Computed values

PBE+D3(BJ) predicts that HfS2Se2Sn (space group Pm) (under 2 GPa pressure) has a volume of 23 Å³ per atom.

SevenNet-l3i5 (machine-learned potential) predicts that Co2NiSi6 (space group Immm) has a volume of 13 Å³ per atom.

Experiment gives ZnTe (P63mc) a volume of 27.59 Å³/atom (diffraction). PET-OMAD-S (machine-learned potential) gives hexagonal zinc telluride (space group P63mc) a volume of 28 Å³ per atom.

PET-OMAD-S (machine-learned potential) gives AlN3Sc2 (space group I4/mmm) a volume of 10 Å³ per atom.